Calculated properties

Q: What does r2SCAN give for a neutral missing O atom in cubic Y6In2NO (space group Fm-3m) (periodic cell with 40 atoms)?
A: The average nearest-neighbor outward relaxation at the defect site is 0.032 Å and the maximum host-atom displacement is 0.032 Å.

Q: What does PBEsol give for a tetragonal ScPtCu(100) slab (space group I4mm) (film thickness 6.7 Å)?
A: The D(E) averaged from about 0.2 eV below to about 0.2 eV above E_F is 0.595 states/eV per atom.

Q: What does HSE06 give for a beta-Cr2N(10-10) slab (film thickness 4.1 Å)?
A: The E_vac − E_F is 4.2 eV.
When Cr2N (P-31m) is measured, the work function is 3.45 eV (film, 298 K, ion-plasma coating on steel, glow-discharge cleaned, contact potential difference).

Task: estimate the HSE06 result for an orthorhombic MgZn2O3(110) slab (space group C222_1) (film thickness 8.6 Å).
Answer: surface formation energy 1.9 J/m^2

Q: What does PBEsol give for Cs3K2RbS6 (space group Imm2)?
A: The electron effective mass m* is 0.72 m_e.

Q: What does SG4 give for Bi incorporated on the Sn sublattice in orthorhombic Sr5Pd2Sn (space group Fmmm) (1 in every 4 substituted)?
A: The D(E) averaged from about 0.4 eV below to about 0.4 eV above E_F is 0.609 states/eV per atom.

Q: What does PBEsol give for CaRuCoAs2 (space group I-4m2) (remark: without LO-TO splitting)?
A: The ω_max(Γ) is 301 cm^-1.

Task: estimate the LDA result for rhombohedral Pb4SnSeTe4 (space group R-3m) (remark: doubtful: it includes the strain energy of another functional's geometry).
Answer: formation enthalpy -0.4 eV per atom

Task: estimate the rev-vdW-DF2 result for AuFeF6 (space group P-1).
Answer: magnetic moment 0.5 μB per atom

Q: What does HISS+SOC give for tetragonal ScTaAu8 (space group P4/m)?
A: The theoretical E_gap is 0.0 eV.

Q: What does r2SCAN give for the neutral C self-interstitial in cubic Ni6In2C (space group Fm-3m) (periodic cell with 36 atoms)?
A: The maximum host-atom displacement is 0.029 Å.

Task: estimate the PBEsol result for C14 Laves phase URe2.
Answer: average volume per atom 18 A^3/atom
As measured, it has a volume of 18.24 Å³/atom (diffraction).

Q: What does r2SCAN give for hexagonal MgCo6SbAs3 (space group P-6m2)?
A: The lattice constant a is 6.974 Å and the cell parameter along the c axis is 3.591 Å.

Task: estimate the PET-MAD-S 1.6+D3(BJ) (machine-learned potential) result for triclinic Sn2Si3GeSe12 (space group P1).
Answer: B_0 25 GPa

Q: What does r2SCAN+D3(BJ)-ATM give for Cs incorporated on the Ba sublattice in monoclinic BaSF (space group C2/m) (1 in every 8 substituted)?
A: The substitution energy is 3.7 eV.

Q: What does PBEsol give for tetragonal La2NiAl4Ge2 (space group I4/mmm)?
A: The formation enthalpy is -0.6 eV per atom.

Task: estimate the vdW-DF3-opt2 result for a cubic MgYScAl(110) slab (space group F-43m) (film thickness 10.0 Å).
Answer: E_vac − E_F 4.0 eV

Task: estimate the PBEsol result for a monoclinic CoNiSi2(001) slab (space group P2_1) (film thickness 4.4 Å).
Answer: D(E) averaged from about 0.2 eV below to about 0.2 eV above E_F 0.537 states/eV per atom

Task: estimate the r2SCAN+rVV10 result for the (100) surface of Mg4AgCu (space group I422) (6.5 Å film).
Answer: surface formation energy 1.2 J/m^2

Task: estimate the r2SCAN result for a monoclinic Zr2Nb2C3(001) slab (space group C2/m) (film thickness 16.0 Å).
Answer: E_vac − E_F 3.6 eV

Task: estimate the PBEsol result for a rhombohedral TaCoNiSi3(11-20) slab (space group R3m) (film thickness 3.9 Å).
Answer: D(E) averaged from about 0.2 eV below to about 0.2 eV above E_F 0.580 states/eV per atom

Task: estimate the r2SCAN result for orthorhombic ScB2C (space group Pmma).
Answer: D(E) averaged from about 0.4 eV below to about 0.4 eV above E_F 0.245 states/eV per atom

Q: What does PBEsol give for a neutral Ag-on-Au antisite (next to 6 Ag, 4 Au and 2 Ge) in Au6Ag5Ge (space group Immm) (36-atom cell, from the pure elements)?
A: The formation energy E_f is 0.0 eV.

Task: estimate the TM result for a hexagonal RuO3(11-20) slab (space group P6_322) (film thickness 11.8 Å) (remark: doubtful: it includes the strain energy of another functional's geometry).
Answer: surface formation energy 0.9 J/m^2